First-principles data

Experiment gives CuMnAs (P4/nmm) a = 3.82, c = 6.318 Å (film, X-ray diffraction). When copper manganese arsenide (CuMnAs) (#129) (-1% biaxial strain in the (001) plane) is calculated with DFT-PBEsol (remark: not the ground state), the lattice parameter a is 3.504 Å, the lattice constant c is 6.427 Å, the ρ_calc is 8.140 g cm⁻³, the average nearest-neighbor distance ⟨dNN⟩ is 2.405 Å, the smallest first-neighbour distance of copper is 2.478 Å and the longest Cu–X distance (X = first-shell neighbor) is 2.506 Å.
When SiF₄ (#217) (at 2 GPa) is calculated with DD-r²SCANH, the computed band gap Eg is 15.2 eV.